Computed values

HfTiS2Se2, 2D sheet, ε = +1.5% along the shortest lattice translation, zero transverse strain by PBE -> computed direct band gap 0.262 eV
MgZnO2 [P3m1, trigonal] by PW91 -> computed direct band gap 1.786 eV; vs expt.: MgZnO2 (alloy, P63mc): band gap = 4.5 eV (film)
YAlTaNbO8 [P2], +2% uniaxial strain along [010], other dimensions held by PBE0@PBE -> computed direct band gap 6.189 eV
AlGa3O6 [R3, rhombohedral], ε_biax = +1.6% in the (10-10) plane by HSE06@PBE -> computed direct band gap 4.916 eV; vs expt.: Al0.5Ga1.5O3 (alloy, monoclinic beta, C2/m): band gap = 5.15 eV (film, XPS energy loss onset)
Sc3InAlN5 [Cm] by PBE -> computed direct band gap 1.478 eV
Ru4GeSi3 [R3] by PBE -> computed direct band gap 0.293 eV
WMo3Te8 [Imm2, orthorhombic], P = 6 GPa by HSEsol -> computed direct band gap 1.267 eV
Cs2NaAuCl6 [I4/mmm] by HSE06@PBE -> computed direct band gap 2.386 eV